Calculated properties

We ran PBEsol on a (112̄0) slab of CuInSn (space group R3̄m) (film 8.9 angstroms in thickness) and found that its density of electronic states g(E) within roughly 0.2 eV on either side of the Fermi level is 0.348 states/eV per atom.
When a (100) slab of RuFeSi (space group Cmcm) (film 7.6 angstroms in thickness) is calculated with PBEsol, the work function Φ is 5.2 eV.
We ran N12 on Au-site Ag (Ag_Au) in TiAu₂ (space group I4/mmm) (site fraction 1/18) and found that its density of electronic states g(E) within roughly 0.4 eV on either side of the Fermi level is 0.862 states/eV per atom, its spin polarization near the Fermi level is 7.74 %, its total spin magnetic moment of the cell is 1.622 Bohr magnetons and its largest atomic spin magnetic moment is 0.153 Bohr magnetons.
When Co3Ni2Ag (space group P-6m2) is calculated with PBEsol, the density of electronic states g(E) within roughly 0.2 eV on either side of the Fermi level is 1.056 states/eV per atom, the spin polarization near the Fermi level is -69.15 %, the shear modulus (VRH average) is 78.33 GPa, the VRH Young's modulus is 207.9 GPa, the elastic modulus C11 is 333.6 GPa and the elastic modulus C12 is 160.3 GPa.
When a neutral vacant As site (Va_As) in Sn₆As₂Se₃S (space group P1̄) (36 atoms/cell) is calculated with HSE06, the density of electronic states g(E) within roughly 0.4 eV on either side of the Fermi level is 0.249 states/eV per atom.
We ran SevenNet-l3i5 (machine-learned potential) on Hf2PdSi2 (space group C2/m) and found that its volume is 17 Å³ per atom.
We ran LDA on YZrZn₄ (space group F4̄3m) and found that its density of electronic states g(E) within roughly 0.4 eV on either side of the Fermi level is 0.969 states/eV per atom.
When CuGe₄ (space group P3₁21) is calculated with r2SCAN+rVV10, the theoretical band gap is 0.0 eV.
We ran LDA on Sn-site In (In_Sn) (next to 3 Se and 3 Te) in Pb₄Sn₂SeTe₅ (space group P3m1) (site fraction 1/6) (remark: doubtful: the moment doesn't fit the electron count, so bands are partly filled on this k-mesh) and found that its total spin magnetic moment of the cell is 0.615 Bohr magnetons and its largest atomic spin magnetic moment is 0.093 Bohr magnetons.
When O-site N (N_O) (next to 2 H) in H₂FePO₅ (space group C2/c) (5% N substitution) is calculated with HSE06 (remark: not the ground state), the theoretical widest gap in the density of states around EF is 1.544 eV, the theoretical electronic gap between occupied and empty levels is 1.544 eV, the total spin magnetic moment of the cell is 19 Bohr magnetons and the largest atomic spin magnetic moment is 4.184 Bohr magnetons.
When a neutral vanadium-on-Ag antisite in KAg₂FeV₂O₈ (space group P3̄) (42-atom cell, chemical potentials of the pure elements) is calculated with BEEF-vdW (remark: not the ground state; doubtful: it includes the strain energy of another functional's geometry), the E_form is -2.9 eV.
In experiments on NbSe2 (P-6m2), the volume is 22.24 Å³/atom (diffraction). When NbSe2 (space group Cm) is calculated with LDA, the volume is 20 Å³ per atom.
When Se-site Si (Si_Se) in wurtzite CdSe (space group P6₃mc) (site fraction 1/18) is calculated with r2SCAN, the total spin magnetic moment of the cell is 2 Bohr magnetons.
We ran LDA on Rh₄Pt₅ (space group I4/mmm) and found that its formation enthalpy is 0.0 eV atom⁻¹.
When GeCr₂VSe₆ (space group R3) is calculated with HSE06, the density of electronic states g(E) within roughly 0.4 eV on either side of the Fermi level is 0.162 states/eV per atom, the spin polarization near the Fermi level is 49.75 % and the largest atomic spin magnetic moment is 3.136 Bohr magnetons.
When a neutral Se vacancy (next to 3 As) in a sheet of BiAsSe3 (45-atom cell) is calculated with r2SCAN, the work function Φ is 4.5 eV.
When BaSi₂TeO₈ (space group C2/m) is calculated with HSE06, the lattice constant a is 8.141 Å, the b lattice parameter is 5.249 Å and the c-axis lattice parameter is 8.028 Å.
When Ca3Nb3Ir6AlZn2 (space group F222) is calculated with HSE06, the density of electronic states g(E) within roughly 0.4 eV on either side of the Fermi level is 0.447 states/eV per atom.
We ran r2SCAN on Zn-site Mg (Mg_Zn) in Ag₃Zn₂Al₆ (space group R3̄m) (site fraction 1/8) and found that its ΔE_sub is -0.1 eV.
When a (0001) slab of MnNi₃ (space group R3̄m) (film 16.2 angstroms in thickness) is calculated with PBEsol, the surface energy per unit area is 2.4 J m-2.
When Y₂SeSTe (space group Imm2) is calculated with PBEsol, the incompressibility is 44 GPa.
When the (100) surface of Hf2Ni2GaBi (space group I-42d) (8.5 Å film) is calculated with optB86b-vdW (remark: doubtful: it includes the strain energy of another functional's geometry), the surface energy per unit area is 1.9 J m-2.
When the (10-11) surface of Na2ThAs2 (space group P-3m1) (17.2 Å film) is calculated with HISS, the E_vac − E_VBM is 4.8 eV.
We ran PBEsol on HfZrCoSi₂ (space group C2/m) and found that its density of electronic states g(E) within roughly 0.4 eV on either side of the Fermi level is 0.617 states/eV per atom.